Simulation summary

* ScPb2BiO6 (space group Imm2): RPBE (remark: doubtful: it includes the strain energy of another functional's geometry) ΔH$_f$ -1.46 eV per atom
* IrAgCuIn (space group No. 47): vdW-DF-cx average volume per atom 15.6 Å³ per atom
* delta2-molybdenum mononitride: PBE mean density of states in a window of roughly ±0.2 eV centred on E$_F$ 0.838 states/eV per atom, shear modulus (VRH average) 118.2 GPa, Young's modulus E in the Hill approximation 317.6 GPa, elastic constant C$_{11}$ 544.0 GPa, elastic constant C$_{12}$ 242.3 GPa, elastic constant C$_{13}$ 226.1 GPa [experimental value: MoN (P63mc): shear modulus 190 GPa (ultrasonic sound velocities)]
* Heusler Ni$_2$MnIn: r²SCAN total magnetic moment per atom 1.18 Bohr magnetons per atom [experimental value: saturation moment per atom 1.11 μB (L2_1)]
* TiSn3S6Se2 (space group Cm), +2.4% biaxial strain in the (001) plane, other dimensions held: PET-MAD-S 1.6+D3(BJ) (machine-learned potential) energy relative to the unstrained structure 9.177 meV/atom, mean in-plane normal stress in the tension-positive convention 2.523 GPa
* ordered FeS$_{0.5}$Se$_{0.5}$ (space group No. 99): r²SCAN (remark: doubtful: it includes the strain energy of another functional's geometry) ΔH$_f$ -0.16 eV per atom
* KMnCrF$_6$ (space group No. 74): PBE+U largest single-site spin moment (m$_{max}$) 4.670 Bohr magnetons
* NbW$_2$CN$_2$ (space group No. 187), -1.2% uniaxial strain parallel to [0001]: LDA calculated E$_{gap}$ 0.00 eV
* ordered GaAs$_{0.6}$Sb$_{0.4}$ (space group No. 8), -2.25% (001) biaxial strain: PBE energy relative to the unstrained structure 9.446 meV/atom, mean in-plane normal stress in the tension-positive convention -2.561 GPa
* CoRuGeSi (space group P4mm), -3% biaxial strain in the (110) plane, other dimensions held: PBEsol mean density of states in a window of roughly ±0.2 eV centred on E$_F$ 0.674 states/eV per atom, mean magnitude of the group velocity on the Fermi surface 2.432 10⁵ m/s, energy relative to the unstrained structure 40.88 meV/atom, mean in-plane normal stress in the tension-positive convention -18.42 GPa
* CuCl2 (space group P21/c): PBE average volume per atom 21.1 Å³ per atom [experimental value: CuCl2 (C2/m): volume 21.92 Å³/atom (diffraction)]
* Hf$_5$C$_3$Al$_2$ (space group No. 12), at p = 3 GPa: LDA average volume per atom 14.9 Å³ per atom
* hafnium germanate (space group No. 65): MS2 (remark: doubtful: it includes the strain energy of another functional's geometry) ΔH$_f$ -2.52 eV per atom
* GeSiN$_2$O (space group No. 8): HSE06 calculated E$_{gap}$ 5.30 eV
* CrAuO$_2$ (space group No. 166), at p = 10 GPa: LDA (VWN) calculated E$_{gap}$ 0.15 eV
* RhCo (space group R-3m), +3% biaxial strain in the (0001) plane: r²SCAN total magnetic moment per atom 1.47 Bohr magnetons per atom